In experiments on MgGeO3 (C2/c), the volume is 10.88 Å³/atom (293 K, diffraction). PET-MAD-S 1.6 (machine-learned potential) predicts that perovskite magnesium metagermanate (space group Pnma, No. 62) has a volume of 9.2 Å³/atom.
WC predicts that As3GePSiZn2 (space group P1, No. 1) has a volume of 21.7 Å³/atom.
DFT (PBEsol) predicts that Na2TaBiO6 (space group Fm-3m) has a volume of 13.1 Å³/atom.
hybrid DFT (HSE06) predicts that PtZnZr4 (space group Cmmm, No. 65) has a volume of 20.2 Å³/atom.
DFT (r2SCAN) predicts that Ca2Ni2Zn (space group Immm, No. 71) (-0.8% biaxial strain in the (100) plane) has a volume of 18.7 Å³/atom.
DFT (r2SCAN) predicts that Ru3Ti2 (space group I4/mmm, No. 139) has a volume of 14.3 Å³/atom.
MS-PBEl predicts that Ge2NbSi2W (space group P4mm, No. 99) has a volume of 14.7 Å³/atom.
When ZnS (P63mc) is measured, the volume is 19.81 Å³/atom (diffraction). DFT (PBEsol) predicts that hexagonal zinc(II) sulfide has a volume of 19.2 Å³/atom.
DFT (PBEsol) gives BGaP2 (space group P-4m2, No. 115) (at 4 GPa) a volume of 15.0 Å³/atom.
Experimentally, CaSnO3 (Pm-3m) has a volume of 10.97 Å³/atom (diffraction). rigid-ion Morse (force field) gives calcium tin oxide (space group Imma, No. 74) a volume of 12.5 Å³/atom.
DFT (LDA) predicts that As2In4NSb (space group I-42m, No. 121) (at 0.5 GPa) has a volume of 24.9 Å³/atom.
hybrid DFT (HSE06) gives AgO2Sr (space group P4/mmm, No. 123) a volume of 14.8 Å³/atom.